{"compound": "orthorhombic copper germanate", "system": "Se_Ge defect, 25% Se", "measured": "undoped CuGeO3 (orthorhombic chain germanate, Pmma): band gap = 3.5 eV (optical absorption)", "method": "r2SCAN", "remark": "not the ground state", "theoretical widest gap near the Fermi level [eV]": 0.661, "theoretical gap between filled and empty levels [eV]": 0.661}
{"compound": "1T-platinum(IV) sulfide", "system": "Bi_S defect, 1 in 18", "method": "r²SCAN+D3(BJ)", "lattice constant a [Å]": 3.578, "mean distance from the doped site to its 3 nearest neighbours [Å]": 2.713}
{"compound": "CuRuBr6", "space_group": "C2/m", "system": "sheet, 1 layer", "method": "HSE06+D3(BJ)", "remark": "doubtful: this k-mesh is coarse for a metal", "ionization energy [eV]": 6.94}
{"compound": "CrHfCN", "space_group": "Cm", "system": "Mn substituting for Cr, 1 in 8", "method": "HISS", "theoretical gap between filled and empty levels [eV]": 0.000, "largest spin moment on one atom [μB]": 3.682}
{"compound": "CuGaSn3O8", "space_group": "Cm, no. 8", "system": "neutral V_O defect (site 2 of 6), 26-atom cell, from the pure elements", "method": "r2SCAN", "formation energy [eV]": 3.10}
{"compound": "NaMn3O6", "space_group": "C2/m", "system": "P substituting for O (site 1 of 2), 1 in 18", "method": "PBEsol", "net spin moment of the cell [μB]": 25, "largest spin moment on one atom [μB]": 2.513}
{"compound": "Pd4Au5", "system": "(100) thin film, about 8 Å thick ({110} on the underlying cubic axes)", "method": "PBEsol", "theoretical band gap [eV]": 0.00}
{"compound": "BaRh2GeP", "system": "(100) thin film, about 8 Å thick", "method": "PBEsol", "lattice constant a [Å]": 3.987, "lattice constant b [Å]": 12.66, "mean distance to the nearest neighbour [Å]": 2.500, "height between the outermost atoms [Å]": 6.673}
{"compound": "Rb3K5Pd4S4Se4", "space_group": "P1, no. 1", "method": "HSE06", "remark": "doubtful: it includes the strain energy of another functional's geometry", "energy of mixing from Rb2PdSSe and K2PdSSe in the Cm structure [meV/atom]": 3.583}
{"compound": "ZrCo2Al", "space_group": "Pm-3m, no. 221", "measured": "ZrCo2Al (L2_1, Fm-3m): saturation moment per atom = 0.15 μB", "method": "WC", "magnetic moment [μB per atom]": 0.24}
{"compound": "MoGe2O6(001) surface", "space_group": "C2/c, no. 15", "system": "10.6 Å film", "method": "r2SCAN", "mean distance to the nearest neighbour [Å]": 1.746, "distance between the film's outermost nuclei [Å]": 10.14, "shortest distance between two atoms [Å]": 1.699}
{"compound": "CuZn2BSe4", "space_group": "C2, no. 5", "method": "HSE06", "theoretical band gap [eV]": 2.17}
{"compound": "Sn2Ge3SeTe4(11-20) surface", "space_group": "R3m, no. 160", "system": "8.5 Å film", "method": "rev-vdW-DF2", "electron affinity [eV]": 4.18}
{"compound": "BaTiO3", "space_group": "P21/m", "system": "Cs substituting for Ba, 1 in 6", "method": "DD-r²SCANH", "theoretical gap between filled and empty levels [eV]": 4.330, "net spin moment of the cell [μB]": 1, "largest spin moment on one atom [μB]": 0.726}
{"compound": "AgNi5Se8", "space_group": "I-4m2, no. 119", "method": "r²SCAN+rVV10", "density of states within about 0.4 eV of the Fermi level [states/eV per atom]": 0.613}
{"compound": "Hf2Zr2C3", "space_group": "P-1, no. 2", "method": "r2SCAN", "density of states within about 0.2 eV of the Fermi level [states/eV per atom]": 0.320}
{"compound": "TbIr2B2(100) surface", "space_group": "Fddd, no. 70", "system": "8.7 Å film", "method": "PBEsol", "work function [eV]": 4.13}
{"compound": "NiWP2", "space_group": "P63/mmc", "system": "(10-10) surface, 14.4 Å film", "method": "LDA", "density of states within about 0.2 eV of the Fermi level [states/eV per atom]": 0.441}
{"compound": "Ga7P6As", "space_group": "Cm", "method": "HSE06", "theoretical widest gap near the Fermi level [eV]": 2.208, "theoretical gap between filled and empty levels [eV]": 2.208}
{"compound": "Cd2Zn2S3Se", "space_group": "R3m, no. 160", "method": "Stillinger-Weber (force field)", "volume [Å³ per atom]": 23.1}
{"compound": "MgRuGa", "space_group": "I4mm, no. 107", "method": "PET-MAD-S 1.6 (machine-learned potential)", "elastic constant C44 [GPa]": 74.01, "Poisson's ratio (Hill average)": 0.187, "longitudinal speed of sound in a polycrystal [km/s]": 4.884, "transverse speed of sound in a polycrystal [km/s]": 3.031, "elastic Debye temperature [K]": 400.9}
{"compound": "MgYSn2", "space_group": "P4/mmm, no. 123", "system": "neutral V_Mg defect, 32-atom cell", "method": "r2SCAN", "mean outward shift of the defect site's first shell of neighbours [Å]": -0.014, "largest shift of a host atom [Å]": 0.070}
{"compound": "ordered GaP0.2Sb0.8(010) surface", "space_group": "Imm2, no. 44", "system": "10.6 Å film", "method": "HSE12", "theoretical smallest direct gap [eV]": 1.449}
{"compound": "MnAlTe4", "space_group": "P2/m, no. 10", "system": "freestanding sheet, 2 layers", "method": "PBEsol+DMFT", "theoretical band gap [eV]": 0.00}
{"compound": "Ti2TaSb", "space_group": "P42/mmc, no. 131", "method": "mTASK", "density of states within about 0.4 eV of the Fermi level [states/eV per atom]": 1.105}
{"compound": "Ge3Si", "space_group": "I-42d", "system": "(110) surface, 11.9 Å film, hydrogen-capped", "method": "HISS", "ionization energy [eV]": 4.92}
{"compound": "Pt3Sn2", "space_group": "Cmcm, no. 63", "system": "neutral H_i defect, 30-atom cell", "method": "HSE06", "density of states within about 0.4 eV of the Fermi level [states/eV per atom]": 0.294}
{"compound": "Nb2Cr3Al", "space_group": "R-3m, no. 166", "method": "r2SCAN", "lattice constant a [Å]": 4.816, "lattice constant c [Å]": 12.65}
{"compound": "Ta5WRu4(110) surface", "space_group": "P4/mmm, no. 123", "system": "9.0 Å film", "method": "HSE06", "theoretical band gap [eV]": 0.00}
{"compound": "CoOsF6", "space_group": "R-3", "method": "PBEsol", "volume [Å³ per atom]": 13.2}
{"compound": "CuIrS2(11-20) surface", "space_group": "R-3m, no. 166", "system": "14.3 Å film", "method": "OFR2", "ionization energy [eV]": 5.13}
{"compound": "Hf2NbPd15Si3", "space_group": "Cmmm, no. 65", "method": "r2SCAN", "volume [Å³ per atom]": 15.5}